| Formula | Symmetry | Case | Functional | Volume [Å³/atom] | experimental value |
|---|---|---|---|---|---|
| Nb-Mo-Zn compound Nb2MoZn6 | Cmc2_1 | - | r²SCAN | 14 | - |
| tantalum chromium carbide (TaCrC) | Cm | - | r²SCAN | 13 | - |
| zinc scandium molybdenum oxide (Zn24ScMo7O40) | P3 | spin polarisation off | r²SCAN | 12 | - |
| NiAuNO5 | P1 | - | r2SCAN+rVV10 | 13 | - |
| yttrium nickel aluminum oxide (Y3Ni2Al3O12) | Ia-3d | - | r²SCAN | 11 | - |
| AgHf2O3(BO3) | Pc | - | r²SCAN | 12 | - |
| hexagonal FeInO3 | - | - | r2SCAN+U | 12 | volume 11.67 Å³/atom (296 K, diffraction) |
| AlSi2Bi | Pm | - | r2SCAN+rVV10 | 22 | - |
| Tc5RuSb | P21/m | no spin | r²SCAN | 16 | - |
| niobium nickel silicide (Nb3NiSi2) | Pnma | - | r²SCAN | 15 | - |
| lithium chromium vanadium oxide (Li2CrVO4) | I-4m2 | - | r2SCAN+U | 9 | - |
| Cu2RuTe3 | Pmn21 | - | r2SCAN+rVV10 | 21 | - |